CsMg3ZnPAs2 (Pmm2) by LAK -> mean electron mass 0.31 electron masses
ordered Sc$_{0.5}$In$_{0.25}$Al$_{0.25}$N (P4mm) by r²SCAN -> mean electron mass 0.31 electron masses
rock salt SrO by LDA (remark: without LO-TO splitting) -> top optical phonon 218 cm⁻¹ [lab value: highest zone-centre phonon = 224.2 cm⁻¹ (TO mode)]
TaNbCN (Pmm2) by r²SCAN -> energy of formation -0.83 eV per atom
MgHN (Ama2) by r²SCAN -> energy of formation -0.76 eV per atom
GaAlP2 (I-42d) by PBEsol on HSE06 bands + SOC -> hole mobility at 300 K (in the basal plane) 150.3 cm²/(V s), hole mobility at 300 K (along c) 151.2 cm²/(V s), hole mobility at 300 K (in the strained plane, on average) 150.3 cm²/(V s), hole mobility at 300 K (normal to the strained plane) 151.2 cm²/(V s)
ordered Al$_{0.75}$In$_{0.25}$Se$_{2}$ (Cm) by rVV10 -> volume 24.2 Å³ per atom
Zn$_{3}$S$_{2}$Te (R3m) by PET-OMAD-S (machine-learned potential) (remark: without LO-TO splitting) -> top optical phonon 329 cm⁻¹